hybrid DFT (HSE06) predicts that a Ge(Ga) center in ordered Sc0.4Ga0.2Al0.4N [R-3m] (1 in 4) has a calculated widest gap near the Fermi level of 2.163 eV and a calculated gap between filled and empty levels of 0.000 eV.

DD-RSH-CAM gives NaLaTi2O6 [Pmn21] a calculated widest gap near the Fermi level of 4.679 eV and a calculated gap between filled and empty levels of 4.679 eV.

hybrid DFT (HSE06) predicts that Mo substituting for As (6-fold site) in α-As2Te3 [C2/m] (8.33% Mo) has a calculated widest gap near the Fermi level of 0.643 eV, a calculated gap between filled and empty levels of 0.643 eV, a net spin moment of the cell of 3 μB and a largest spin moment on one atom of 2.388 μB. As measured, undoped As2Te3 (C2/m) has a band gap of 1.0 eV (298 K).

HSE12s gives Na2LiIrCl6 [R3] a calculated widest gap near the Fermi level of 4.181 eV and a calculated gap between filled and empty levels of 4.181 eV.

evGW0@r2SCAN predicts that TaIrSi [F-43m] has a calculated widest gap near the Fermi level of 1.285 eV and a calculated gap between filled and empty levels of 1.285 eV.

hybrid DFT (HSE06) gives RbNiC2N2Br [I4/mmm] a calculated widest gap near the Fermi level of 3.345 eV, a calculated gap between filled and empty levels of 3.345 eV and a largest spin moment on one atom of 1.657 μB.

hybrid DFT (HSE06) gives Ga substituting for In in a sheet of InSiTe3 (1 in 6) a calculated widest gap near the Fermi level of 1.327 eV and a calculated gap between filled and empty levels of 1.327 eV.

hybrid DFT (HSE06) gives a neutral V(In) center (next to 4 As) in ordered InAs0.8Sb0.2 [Cm] (30-atom cell) a calculated widest gap near the Fermi level of 0.253 eV and a calculated gap between filled and empty levels of 0.000 eV.

hybrid DFT (HSE06) gives a sheet of Mo2SSe2Te a calculated widest gap near the Fermi level of 1.820 eV and a calculated gap between filled and empty levels of 1.820 eV.

hybrid DFT (HSE06) gives ordered W0.25Mo0.75Se0.5Te1.5 [Cm] a calculated widest gap near the Fermi level of 0.960 eV and a calculated gap between filled and empty levels of 0.960 eV.

HSE06+D3(BJ) gives a neutral Al vacancy in Ga3AlSe4 [P63mc] (48-atom cell) a calculated widest gap near the Fermi level of 1.427 eV and a calculated gap between filled and empty levels of 0.000 eV.

PBEsol0 gives an As(Se) center (next to 4 La and 1 Se) in lanthanum diselenide [C2/m] (1 in 16) (remark: doubtful) a calculated widest gap near the Fermi level of 1.067 eV. As measured, LaSe2 (P21/c) has a band gap of 1.06 eV (film, optical transmission).